First-principles data

formula	space group	system	experiment	method	remark	result
ZrTaTi6Si8	Pmm2, no. 25	at 8 GPa	-	r2SCAN	-	atomic volume 14 Å³/atom
Mo6Al7	R-3m, no. 166	-	-	PBEsol	-	electronic DOS in a window of about ±0.4 eV centered on the Fermi energy 0.563 states/eV per atom
Hf2NbVN4	C2/m, no. 12	+1.6% uniaxial deformation along [010]	-	PBEsol	-	electronic DOS in a window of about ±0.2 eV centered on the Fermi energy 0.401 states/eV per atom; near-E_F spin polarization -1.49 %; highest spin magnetic moment among all atomic sites 0.495 μ_B; strain energy E_s 2.952 meV/atom; uniaxial stress (tension positive) 5.634 GPa
Sn3C2Ge	I-4m2	+2% uniaxial strain along [110]	-	PBE	-	strain energy E_s 2.188 meV/atom; uniaxial stress (tension positive) 1.893 GPa
WMoS4	P-6m2, no. 187	(0001)-plane biaxial strain: +2%, cell clamped out of plane	unstrained WMoS4 (alloy, P63/mmc): band gap = 1.4 eV (photoluminescence at ambient conditions)	HSE06	-	calculated energy band gap 1.1 eV
SrGeTeO6	P312, no. 149	-	a = 5.066 Å (X-ray diffraction)	r2SCAN	-	lattice parameter a 5.082 Å; unit-cell parameter c 5.442 Å; D_calc 5.237 g/cm³; average nearest-neighbor distance ⟨d_NN⟩ 1.980 Å
M'-YTaO4	P2/c	-	a = 5.109, c = 5.296 Å (powder, synchrotron X-ray diffraction, on the paper's own axes); YTaO4 (M' monoclinic, P2/c): density = 7.55 g/cm³ (lightly doped phosphor)	PBE	-	lattice parameter a 5.148 Å; unit-cell parameter b 5.539 Å; unit-cell parameter c 5.335 Å; D_calc 7.334 g/cm³; average nearest-neighbor distance ⟨d_NN⟩ 1.991 Å; angle β between the conventional lattice vectors a and c 96.46 degrees
Cu5Co4Ni	P4/mmm	-	-	PBEsol	doubtful	magnetic moment per atom 0.6 Bohr magnetons per atom
LuRh3Ni3P4	P-6m2, no. 187	-	-	PBE	-	lattice parameter a 6.953 Å; unit-cell parameter c 3.529 Å
In3Si6N11	P4bm, no. 100	-	-	GFN1-xTB (tight binding)	-	atomic volume 14 Å³/atom
WMoSSe3	P3m1, no. 156	-	-	PBE	-	hole conductivity effective mass (directional harmonic mean) 0.915 m_0
SnSi4Ge5	R3m, no. 160	-	-	PET-OMAD-S (machine-learned potential)	-	K_0 69 GPa
HfZrO4 (HZO)	P-4m2, no. 115	biaxially strained by -1% in the (001) plane	-	r2SCAN+rVV10	-	calculated energy band gap 4.9 eV
PaN (protactinium nitride)	Fm-3m, no. 225	-	-	revTPSS	-	electronic DOS in a window of about ±0.2 eV centered on the Fermi energy 0.590 states/eV per atom
BaTi2SnO6	Fm-3m, no. 225	in the PbTi2SnO6 lattice	-	PBE	doubtful	hole conductivity effective mass (directional harmonic mean) 0.833 m_0
CsNa2CuTe2	P4mm, no. 99	-	-	LDA	-	atomic volume 33 Å³/atom